{"formula": "InGaAlN3", "sg": "#156", "case": "external pressure of 2.5 GPa", "xc": "r2SCANh", "theoretical band gap [eV]": 1.91}
{"formula": "Nb2O5", "sg": "#12", "case": "under uniaxial strain of +1.6% in the [100] direction", "xc": "DFT-r2SCAN", "lowest optical phonon at the zone centre (negative if imaginary) [cm⁻¹]": 86.00, "mean electronic relative permittivity": 3.942, "long-wavelength refractive index (mean over directions)": 1.986, "experiment": "unstrained Nb2O5 (B, C2/c): refractive index = 2.64 (at 632.8 nm)"}
{"formula": "Cu3AsS4", "sg": "#215", "case": "(111) biaxial strain, ε = +3%", "xc": "PET-MAD-S 1.6 (machine-learned potential)", "volume [Å³ per atom]": 18.9, "experiment": "unstrained Cu3AsS4 (Pmn21): volume = 18.46 Å³/atom (diffraction)"}
{"formula": "Mg2Zn4SeTe5", "sg": "P3m1", "xc": "DFT-HSE06", "theoretical band gap [eV]": 1.71}
{"formula": "CuAu2SbSe4", "sg": "#82", "xc": "DFT-PBEsol", "bulk modulus [GPa]": 68}
{"formula": "Hf2GaSb3", "sg": "P-4m2", "xc": "DFT-HSE06", "volume [Å³ per atom]": 22.0}
{"formula": "LaIn2BiTe4", "sg": "P2/m", "case": "+3.6% biaxial strain in the (001) plane, other dimensions held", "xc": "DFT-r2SCAN", "lowest optical phonon at the zone centre (negative if imaginary) [cm⁻¹]": -40.16}
{"formula": "KSbS", "sg": "#11", "xc": "DFT-PBEsol", "transverse speed of sound in a polycrystal [km/s]": 1.222, "elastic Debye temperature [K]": 126.0}
{"formula": "Ta2W2Ir", "sg": "I4/mmm", "xc": "r2SCAN+rVV10", "formation energy [eV per atom]": -0.24}
{"formula": "K2Cu2SSe", "sg": "#38", "xc": "r2SCAN+D3(BJ)-ATM", "static dielectric constant": 7.4}
{"formula": "Hf2ZrSeS5", "sg": "#8", "xc": "PET-MAD-S 1.6 (machine-learned potential)", "bulk modulus [GPa]": 52}
{"formula": "NaMoCl6", "sg": "#148", "xc": "DFT-r2SCAN", "volume [Å³ per atom]": 25.5}